First-principles data

According to PBE+D3, the zinc tin oxide ZnSnO₃ (C2/m) (+1.5% [001] uniaxial strain) has a calculated Eg of 0.53 eV. Experiment gives unstrained ZnSnO3 (R-3) an optical gap of 3.7 eV (at an unstated temperature, by optical absorption). According to DFT-PBE, rock-salt SnSe has an elastic tensor component C11 of 124.6 GPa and an elastic tensor component C12 of 11.25 GPa. At the GFN1-xTB (tight binding) level, Pb₂SiSe₄ (P2₁/c) shows a mean atomic volume of 25.4 Å³ per atom. Experiment gives Pb2SiSe4 (P21/c) a volume of 27.97 Å³/atom (diffraction). According to DFT-PBE, Ba₃Fe₂O₅Se (P4/mmm) (remark: doubtful: it includes the strain energy of another functional's geometry) has a ΔHf of -1.94 eV per atom. At the DFT-PBEsol level, HgZn₄S₃Se₂ (R3m) shows a ΔHf of -0.61 eV per atom. According to MACE-MPA-0 (machine-learned potential), 8H-SiC ((0001)-plane biaxial strain: +1.6%, cell clamped out of plane) has a strain energy Es of 9.697 meV/atom and a ⟨σ∥⟩ (tension positive) of 8.930 GPa. At the MACE-MPA-0 (machine-learned potential) level, FePt2Ni (P4/mmm) (-1.2% uniaxial strain along [001]) shows a strain energy Es of 0.699 meV/atom and a longitudinal stress in uniaxial tension (+) or compression (−) of -1.290 GPa. According to DFT-PBEsol, Mn4N (Pm-3m) (remark: doubtful) has a density of states within about 0.2 eV of the Fermi energy of 0.967 states/eV per atom, a spin polarisation near the Fermi level of 59.81 % and a largest atomic spin magnetic moment of 3.047 Bohr magnetons. As measured, it has an ordered moment of 3.85 μB (ε, for Mn, 77 K, corner site Mn I (0,0,0), neutron diffraction).